Calculated properties

crystal  symmetry  expt.  method  remark  formation energy [eV atom⁻¹]
CoAl$_3$N  R3m, #160  -  DFT (PBEsol)  doubtful: it includes the strain energy of another functional's geometry  -0.17
Mg$_4$S$_2$SeTe  P3m1, #156  -  r2SCAN meta-GGA  doubtful: it includes the strain energy of another functional's geometry  -1.43
Ga$_2$Al$_2$PAs$_3$  Pm, #6  -  DFT (PBEsol)  -  -0.39
NbV$_2$TiO$_8$  Pm, #6  -  PW91  doubtful: it includes the strain energy of another functional's geometry  -2.67
AlRuBi$_2$O$_6$  R$\bar{3}$, #148  -  DFT (PBEsol)  -  -1.59
PbSi$_3$C$_2$Ge$_2$  P3m1, #156  -  DFT-LDA  doubtful: it includes the strain energy of another functional's geometry  0.22
Pb$_2$Si$_4$C$_5$Ge  P3m1, #156  -  rev-vdW-DF2  -  0.34
PdCaCl$_6$  R$\bar{3}$, #148  -  DFT (PBE)  -  -1.09
SbNbC2  P63mc  -  PET-OMAD-S (machine-learned potential)  doubtful: it includes the strain energy of another functional's geometry  0.75
HgZnTe2  P3m1  -  DFT (PBEsol)  -  -0.26
ordered Sn$_{0.4}$Si$_{0.6}$C  R3m, #160  -  DFT (PBEsol)  -  0.29
Zr2Cu  I4/mcm  Zr2Cu (I4/mmm): formation enthalpy -32.85 kJ/mol (high-temperature calorimetry)  PET-OMat-S (machine-learned potential)  -  -0.12
VTiO$_4$  Cmmm, #65  -  SCAN  doubtful: it includes the strain energy of another functional's geometry  -2.99
VTiC$_2$  P4/mmm, #123  -  r2SCAN meta-GGA  doubtful: it includes the strain energy of another functional's geometry  -0.78
Ba3Zr2O7  I4/mmm  -  DFT (PBE)  doubtful: it includes the strain energy of another functional's geometry  -3.16
V$_4$Li$_2$O$_9$  C2/c, #15  -  PBE+U  -  -2.46
Ir$_3$Pr$_4$Eu$_3$  P6$_3$mc, #186  -  PBE+U  -  -0.40
PdCoPt3Ni3  P-4m2  -  DFT (PBEsol)  -  -0.05
WZrSi$_4$  F222, #22  -  PET-MAD-S 1.6 (machine-learned potential)  -  -0.31
AlBSb2  P-6m2  -  PBE+D3  -  0.95
Zn$_6$Cd$_2$S$_7$Se  P3m1, #156  -  DFT (PBEsol)  -  -0.73
Cr2PSb  P-6m2  -  DFT-LDA  not the ground state; doubtful: it includes the strain energy of another functional's geometry  -0.02
HgMgSeTe  R3m, #160  -  DFT (PBEsol)  -  -0.60
YTiZr2  P3m1  -  DFT-LDA  doubtful: it includes the strain energy of another functional's geometry  0.16
Zr$_2$LaKO$_6$  Pmm2, #25  -  vdW-DF-cx  doubtful: it includes the strain energy of another functional's geometry  -3.54
WTiO$_5$  I4mm, #107  -  DFT (PBE)  -  -2.41
SnPbCSe  P3m1, #156  -  DFT-LDA  -  0.60
AlGa$_2$As$_3$  P3m1, #156  -  rSCAN  doubtful: it includes the strain energy of another functional's geometry  -0.51
V$_3$HfO$_8$  Cm, #8  -  revPBE  doubtful: it includes the strain energy of another functional's geometry  -2.62
ordered Ta$_{0.5}$Nb$_{0.5}$P  Pm, #6  -  DFT (PBEsol)  -  -0.45
ordered SnS$_{0.5}$Se$_{1.5}$  P3m1, #156  -  PBE+D3(BJ)  -  -0.18
Hg$_3$Se$_2$Te  P$\bar{3}$m1, #164  -  DFT (PBE)  -  -0.03